With GGA-PBE, we obtain for simple cubic Bi in Pm-3m an average volume per atom of 35.1 Å³ per atom. Measurements on Bi (R-3m) find a volume of 35.38 Å³/atom (diffraction). Calculations on Ca3VCAs2 in #187 with GGA-PBE yield an average volume per atom of 22.5 Å³ per atom. With DFT-LDA, we obtain for stishovite (SiO2) in P42/mnm an average volume per atom of 7.7 Å³ per atom. In experiments on it, the volume is 7.75 Å³/atom (diffraction). Calculations on CoNiAl2 in #10 (biaxial ε_∥ = -0.75%, (010) plane) with MACE-MPA-0 (machine-learned potential) yield an average volume per atom of 12.2 Å³ per atom. Calculations on HfV3O8 in #10 with CHGNet 0.3.0 (machine-learned potential) yield an average volume per atom of 10.9 Å³ per atom. Calculations on CdZnSSe in #156 (biaxial ε_∥ = +1.5%, (0001) plane) with GGA-PBEsol yield an average volume per atom of 24.0 Å³ per atom. Calculations on VPtTe4 in #10 (-0.75% uniaxial deformation along [001]) with PBE+D3(BJ) yield an average volume per atom of 24.7 Å³ per atom. Calculations on AgIn in #123 (biaxial ε_∥ = +3%, (110) plane) with GGA-PBEsol yield an average volume per atom of 20.2 Å³ per atom. With Stillinger-Weber (force field), we obtain for zinc-blende HgSe in F-43m an average volume per atom of 28.1 Å³ per atom. Measurements on it find a volume of 28.07 Å³/atom (diffraction). Calculations on PbHgSeTe in #160 with AM05 yield an average volume per atom of 28.4 Å³ per atom. Calculations on NaTaO3 in #148 with MACE-MPA-0 (machine-learned potential) yield an average volume per atom of 13.4 Å³ per atom. In the lab, NaTaO3 (Pnma) shows a volume of 11.74 Å³/atom (diffraction). With SevenNet-0 (machine-learned potential), we obtain for InAl3O6 in #8 (biaxial ε_∥ = -0.5%, (001) plane) an average volume per atom of 10.8 Å³ per atom. Calculations on ZnAg2Ge in #225 with SevenNet-l3i5 (machine-learned potential) yield an average volume per atom of 17.8 Å³ per atom. With WC, we obtain for Ru2PtAgAl in #107 (+4.5% uniaxial deformation along [110]) an average volume per atom of 14.7 Å³ per atom. With PBE+D3(BJ), we obtain for Tl8TeS3Se4 in P3m1 an average volume per atom of 30.9 Å³ per atom. Calculations on B2 CoSi (biaxial ε_∥ = +3.6%, (111) plane) with PET-OMat-S (machine-learned potential) yield an average volume per atom of 11.3 Å³ per atom. Calculations on CuCr2S4 in #12 with MACE-MPA-0 (machine-learned potential) (remark: not the ground state) yield an average volume per atom of 16.9 Å³ per atom. In the lab, CuCr2S4 (Fd-3m) shows a volume of 16.91 Å³/atom (diffraction). Calculations on Ga4TeSe3 in P3m1 with PBE+D3(BJ) yield an average volume per atom of 26.0 Å³ per atom. With GGA-PBEsol, we obtain for Ta4InTe4Se4 in F-43m an average volume per atom of 25.6 Å³ per atom. With SevenNet-l3i5 (machine-learned potential), we obtain for NbW6MoPt4 in Pm (+1% biaxial strain in the (010) plane) an average volume per atom of 16.2 Å³ per atom. Calculations on AuTeI in #14 with r2SCAN+D3(BJ) yield an average volume per atom of 33.0 Å³ per atom. Experiment gives it a volume of 32.36 Å³/atom (diffraction). Calculations on Sn2NbTiO6 in #107 with GGA-PBEsol yield an average volume per atom of 12.9 Å³ per atom. With GGA-PBEsol, we obtain for YLu2F9 in #164 (+2% uniaxial deformation along [11-20]) an average volume per atom of 14.1 Å³ per atom. With PET-MAD-S 1.6 (machine-learned potential), we obtain for CdHgZn2S4 in #156 (biaxial ε_∥ = -1%, (0001) plane) an average volume per atom of 22.3 Å³ per atom.